Simulation summary

When NiCo2Ta [I-4m2] (+4.5% shear, axes [100] and [001]) is calculated with WC, the magnetic moment is 0.40 μB/atom.
When Mn2LaBaS5 [P4/mmm] (under biaxial strain of +1.5% in the (001) plane) is calculated with LDA, the magnetic moment is 0.74 μB/atom.
We ran SCAN0 on CrSiO3 [Pmma] (uud state) and found that its magnetic moment is 0.27 μB/atom.
We ran BEEF-vdW on C12H12Br2Cl2CuN2 [P-1] and found that its magnetic moment is 0.03 μB/atom.
We ran r2SCAN on trirutile VTa2O6 (biaxially strained by +3% in the (001) plane, cell otherwise fixed) (remark: not the ground state) and found that its magnetic moment is 0.33 μB/atom.
When Mn2Mg2S3Te [Cm] (uud state) is calculated with r2SCAN, the magnetic moment is 0.42 μB/atom.
When MnLaSi2 [Cmcm] is calculated with HSE06, the magnetic moment is 0.98 μB/atom. As measured, it has a net moment of 0.45 μB/atom (extrapolated to infinite field, at 4.2 K, by magnetic measurements, on a polycrystal).
When SnAlFe6C2 [I4/mmm] is calculated with r2SCAN, the magnetic moment is 1.15 μB/atom.
We ran PBEsol on InCo2MnN [P4/mmm] (uniaxial strain ε = -0.8% along [001]) and found that its magnetic moment is 0.65 μB/atom.
We ran PBEsol on WCrSi3C5 [P3m1] and found that its magnetic moment is 0.14 μB/atom.
When IrLaSbO6 [P-31c] is calculated with MS-B86bl, the magnetic moment is 0.11 μB/atom.
We ran PBEsol on Cr3Ti2Hf2N7 [R3m] (at a pressure of 12 GPa) and found that its magnetic moment is 0.42 μB/atom.
We ran PBEsol on BaVO2H [P4/mmm] (on the lattice of SrVO2H) and found that its magnetic moment is 0.00 μB/atom.
We ran AM05 on FeScGe [I4/mmm] (ferromagnetic) and found that its magnetic moment is 0.00 μB/atom.
We ran TASK on Mg4MnCd3S4Te4 [Cm] (+3% uniaxial strain along [010]) and found that its magnetic moment is 0.31 μB/atom.
We ran HSE06 on MnNaPO5 [P-1] and found that its magnetic moment is 0.00 μB/atom.
We ran HLE17 on Au2NpGe2 [I4/mmm] (remark: not the ground state; doubtful: the cells may be in different spin or electronic states, so their differences needn't come from the stated change) and found that its magnetic moment is 0.94 μB/atom.
We ran LDA (VWN) on Pt6FeCr [P4/mmm] (under biaxial strain of +1.6% in the (110) plane) and found that its magnetic moment is 0.90 μB/atom.
We ran SOGGA on NiPd3PtFe5 [P4mm] (under biaxial strain of -1.5% in the (100) plane) and found that its magnetic moment is 1.62 μB/atom.
We ran r2SCAN on Cs2CaMn2Te4 [C2/m] and found that its magnetic moment is 0.00 μB/atom.
When C8H12Cl4N4O2V2 [P-1] (at a pressure of 1 GPa) is calculated with optB88-vdW+U, the magnetic moment is 0.06 μB/atom.
When LiMnAu2 [Fm-3m] (spins parallel) is calculated with PBEsol+SOC, the magnetic moment is 1.07 μB/atom.
We ran vdW-DF2 on L21 GaCo2Fe and found that its magnetic moment is 1.26 μB/atom. Measurements on it find a saturation moment per atom of 1.292 μB.
We ran PBEsol on TaMnNi5Rh [Pmmm] (+0.8% uniaxial strain along [010]) and found that its magnetic moment is 0.51 μB/atom.
When FeRh4La2P3 [P-4m2] is calculated with r2SCAN, the magnetic moment is 0.29 μB/atom.
When PbCoRuO6 [P312] is calculated with r2SCAN, the magnetic moment is 0.13 μB/atom.
We ran optB86b-vdW on CrNb2Ta3C6 [P3m1] (uniaxial strain ε = -1.5% along [1-100]) and found that its magnetic moment is 0.13 μB/atom.
We ran LDA+U on SnCrSrBaO6 [F-43m] and found that its magnetic moment is 0.20 μB/atom.
We ran HSE06 on RhIrMn3S8 [Cm] (at a pressure of 4 GPa) and found that its magnetic moment is 0.85 μB/atom.
We ran HSE06 on WRuO5 [C2/c] and found that its magnetic moment is 0.00 μB/atom.
We ran PBEsol on Hg3Cr [I4/mmm] (remark: not the ground state) and found that its magnetic moment is 0.00 μB/atom.
When VHf2S6 [R-3] (under biaxial strain of -1.5% in the (0001) plane) is calculated with r2SCAN+D3(BJ), the magnetic moment is 0.11 μB/atom.